First-principles data

Q: What does DFT (PBEsol) give for TaNbN₂ (space group #8) (under 12 GPa pressure)?
A: The atomic volume is 12 A^3/atom.

Task: estimate the rVV10 result for C₆H₂₀Cl₂N₂O₁₀ (space group #15) (under 6 GPa pressure).
Answer: atomic volume 7 A^3/atom
Measurements on C6H20Cl2N2O10 (C2/c) at ambient pressure find a volume of 8.63 Å³/atom (150 K, diffraction).